| formula | symmetry | method | remark | result | expt. |
|---|---|---|---|---|---|
| monoclinic Nd4B4O11F2 | C2/c, monoclinic | r2SCAN meta-GGA | - | optical dielectric constant 3.56; vibrational part of the static dielectric constant 10.9; refractive index 1.89; optical anisotropy Δn 0.043; reflectance R (hν < E_g) 0.094; electronic polarizability α_e 25.1 Å³ per formula unit | - |
| AgFe(SO4)2 | C2/m | r2SCAN+U and HSE06 | - | optical dielectric constant 3.13; vibrational part of the static dielectric constant 6.88; refractive index 1.77; optical anisotropy Δn 0.050; reflectance R (hν < E_g) 0.077; electronic polarizability α_e 15.2 Å³ per formula unit | - |
| monoclinic Y2Au5F21 | P2/c, monoclinic | r2SCAN meta-GGA | has imaginary modes | optical dielectric constant 2.66; vibrational part of the static dielectric constant 3.04; refractive index 1.63; optical anisotropy Δn 0.077; reflectance R (hν < E_g) 0.057; electronic polarizability α_e 36.1 Å³ per formula unit | - |
| orthorhombic LaAs3O9 | C222_1, orthorhombic | r2SCAN meta-GGA | - | optical dielectric constant 3.00; refractive index 1.73; optical anisotropy Δn 0.080; reflectance R (hν < E_g) 0.072; electronic polarizability α_e 19.3 Å³ per formula unit; highest longitudinal-optic (LO) polar mode frequency 1027 cm^-1 | - |
| Ta2Ir2GaSb | I-42d | r2SCAN meta-GGA | - | optical dielectric constant 16.9; vibrational part of the static dielectric constant 8.05; refractive index 4.11; optical anisotropy Δn 0.011; reflectance R (hν < E_g) 0.370; electronic polarizability α_e 22.8 Å³ per formula unit | - |
| monoclinic Fe(BF4)F | C2/c, monoclinic | HSE06 hybrid DFT | - | optical dielectric constant 1.89; refractive index 1.38; optical anisotropy Δn 0.038; reflectance R (hν < E_g) 0.025; electronic polarizability α_e 5.02 Å³ per formula unit | - |
| orthorhombic Na2Li3FeO4 | Pnnm, orthorhombic | HSE06 hybrid DFT | - | optical dielectric constant 2.94; refractive index 1.71; optical anisotropy Δn 0.022; reflectance R (hν < E_g) 0.069; electronic polarizability α_e 10.0 Å³ per formula unit | - |
| stannite CuZn2InS4 | - | r2SCAN meta-GGA | - | optical dielectric constant 6.59; vibrational part of the static dielectric constant 2.99; refractive index 2.57; optical anisotropy Δn 0.028; reflectance R (hν < E_g) 0.193; electronic polarizability α_e 25.3 Å³ per formula unit | - |
| monoclinic CoTeO4 | P2_1/c, monoclinic | HSE06 hybrid DFT | - | optical dielectric constant 4.36; refractive index 2.09; optical anisotropy Δn 0.094; reflectance R (hν < E_g) 0.124; electronic polarizability α_e 8.49 Å³ per formula unit | - |
| Ba2ZrTiN4 | P4mm | r2SCAN meta-GGA | - | optical dielectric constant 7.16; vibrational part of the static dielectric constant 22.8; refractive index 2.68; optical anisotropy Δn 0.115; reflectance R (hν < E_g) 0.208; electronic polarizability α_e 22.0 Å³ per formula unit | - |
| Sr3InRhO6 | R-3c | r2SCAN meta-GGA | - | optical dielectric constant 4.52; vibrational part of the static dielectric constant 8.17; refractive index 2.13; optical anisotropy Δn 0.234; reflectance R (hν < E_g) 0.130; electronic polarizability α_e 19.7 Å³ per formula unit | - |
| orthorhombic Rb2CoS2 | Ibam, orthorhombic | HSE06 hybrid DFT | - | optical dielectric constant 3.78; refractive index 1.94; optical anisotropy Δn 0.233; reflectance R (hν < E_g) 0.103; electronic polarizability α_e 15.8 Å³ per formula unit | - |
| trigonal MnPd2O6 | P-31m, trigonal | r2SCAN+rVV10 and HSE06 | - | optical dielectric constant 7.83; vibrational part of the static dielectric constant 4.98; refractive index 2.80; optical anisotropy Δn 1.329; reflectance R (hν < E_g) 0.224; electronic polarizability α_e 16.3 Å³ per formula unit | - |
| Ag2MgCrF7 weberite | - | r2SCAN+U and HSE06 | has imaginary modes | optical dielectric constant 2.46; refractive index 1.57; optical anisotropy Δn 0.011; reflectance R (hν < E_g) 0.049; electronic polarizability α_e 11.2 Å³ per formula unit; highest longitudinal-optic (LO) polar mode frequency 632 cm^-1 | - |
| pyrochlore Y2Hf2O7 | Fd-3m, cubic | r2SCAN meta-GGA | - | optical dielectric constant 4.20; vibrational part of the static dielectric constant 31.7; refractive index 2.05; optical anisotropy Δn 0.000; reflectance R (hν < E_g) 0.118; electronic polarizability α_e 17.6 Å³ per formula unit | - |
| tetragonal ScTaSi2O8 | I-4m2, tetragonal | HSE06 hybrid DFT | - | optical dielectric constant 3.81; refractive index 1.95; optical anisotropy Δn 0.064; reflectance R (hν < E_g) 0.104; electronic polarizability α_e 14.4 Å³ per formula unit | - |
| ferruccite (NaBF4) | Cmcm | HSE06 hybrid DFT | - | optical dielectric constant 1.73; refractive index 1.31; optical anisotropy Δn 0.007; reflectance R (hν < E_g) 0.018; electronic polarizability α_e 3.25 Å³ per formula unit | refractive index 1.3068 (at 589 nm, greatest principal value, optical mineralogy) |
| Y2CuGe4O12 | P-1 | r2SCAN and HSE06 | - | optical dielectric constant 3.22; vibrational part of the static dielectric constant 5.04; refractive index 1.79; optical anisotropy Δn 0.071; reflectance R (hν < E_g) 0.081; electronic polarizability α_e 25.5 Å³ per formula unit | - |
| triclinic CuC2S2O6F6 | P-1, triclinic | r2SCAN+rVV10 and HSE06 | - | optical dielectric constant 2.29; vibrational part of the static dielectric constant 1.29; refractive index 1.51; optical anisotropy Δn 0.064; reflectance R (hν < E_g) 0.042; electronic polarizability α_e 14.9 Å³ per formula unit | - |
| tetragonal CaCuSeF | P4/nmm, tetragonal | HSE06 hybrid DFT | - | optical dielectric constant 5.19; refractive index 2.28; optical anisotropy Δn 0.320; reflectance R (hν < E_g) 0.152; electronic polarizability α_e 9.09 Å³ per formula unit | - |
| rhombohedral InS | R3m, rhombohedral | r2SCAN meta-GGA | - | optical dielectric constant 10.2; vibrational part of the static dielectric constant 25.4; refractive index 3.20; optical anisotropy Δn 0.197; reflectance R (hν < E_g) 0.274; electronic polarizability α_e 8.71 Å³ per formula unit | - |
| triclinic Sr2RhRuO8 | P1, triclinic | HSE06 hybrid DFT | - | optical dielectric constant 6.10; refractive index 2.47; optical anisotropy Δn 1.257; reflectance R (hν < E_g) 0.179; electronic polarizability α_e 26.1 Å³ per formula unit | - |
| Bi3InS6 | Cmc21 | HSE06 hybrid DFT | - | optical dielectric constant 10.6; refractive index 3.26; optical anisotropy Δn 0.095; reflectance R (hν < E_g) 0.281; electronic polarizability α_e 45.9 Å³ per formula unit | - |
| tetragonal Ba2AgCuTe2F2 | P-4m2, tetragonal | r2SCAN meta-GGA | - | optical dielectric constant 5.88; vibrational part of the static dielectric constant 9.28; refractive index 2.42; optical anisotropy Δn 0.384; reflectance R (hν < E_g) 0.173; electronic polarizability α_e 28.5 Å³ per formula unit | - |
| Lu2O3 | R-3c | r2SCAN meta-GGA | - | optical dielectric constant 3.98; vibrational part of the static dielectric constant 10.4; refractive index 1.99; optical anisotropy Δn 0.057; reflectance R (hν < E_g) 0.110; electronic polarizability α_e 8.08 Å³ per formula unit | Lu2O3 (Ia-3): electronic permittivity 4, refractive index 1.93 (ceramic, at 532 nm) |
| orthorhombic SrCaSi | Pnma, orthorhombic | HSE06 hybrid DFT | - | optical dielectric constant 11.8; refractive index 3.43; optical anisotropy Δn 0.036; reflectance R (hν < E_g) 0.301; electronic polarizability α_e 17.0 Å³ per formula unit | - |
| monoclinic MgMn3CrO8 | Cm, monoclinic | r2SCAN+U and HSE06 | - | optical dielectric constant 4.83; vibrational part of the static dielectric constant 5.99; refractive index 2.20; optical anisotropy Δn 0.268; reflectance R (hν < E_g) 0.140; electronic polarizability α_e 19.0 Å³ per formula unit | - |
| rhombohedral CoCO3 | R-3c, rhombohedral | r2SCAN+U and HSE06 | - | optical dielectric constant 3.28; vibrational part of the static dielectric constant 4.11; refractive index 1.81; optical anisotropy Δn 0.225; reflectance R (hν < E_g) 0.083; electronic polarizability α_e 4.83 Å³ per formula unit | refractive index 1.6 (at 589 nm, along c, 298 K), size of the birefringence 0.254 (sphaerocobaltite) |
| KCrO2 | R-3m | r2SCAN+U and HSE06 | - | optical dielectric constant 3.90; vibrational part of the static dielectric constant 5.09; refractive index 1.97; optical anisotropy Δn 0.233; reflectance R (hν < E_g) 0.107; electronic polarizability α_e 5.64 Å³ per formula unit | - |
| X2-Er2SiO5 | C2/c, monoclinic | r2SCAN meta-GGA | - | optical dielectric constant 3.30; vibrational part of the static dielectric constant 7.42; refractive index 1.82; optical anisotropy Δn 0.026; reflectance R (hν < E_g) 0.084; electronic polarizability α_e 10.7 Å³ per formula unit | refractive index 1.807 (at 589 nm, least principal value) |
| tetragonal Sr3CrSbO7 | I4mm, tetragonal | HSE06 hybrid DFT | - | optical dielectric constant 3.83; refractive index 1.96; optical anisotropy Δn 0.000; reflectance R (hν < E_g) 0.105; electronic polarizability α_e 18.7 Å³ per formula unit | - |
| triclinic Rb2MoAs2O9 | P-1, triclinic | HSE06 hybrid DFT | - | optical dielectric constant 2.77; refractive index 1.66; optical anisotropy Δn 0.122; reflectance R (hν < E_g) 0.062; electronic polarizability α_e 21.1 Å³ per formula unit | - |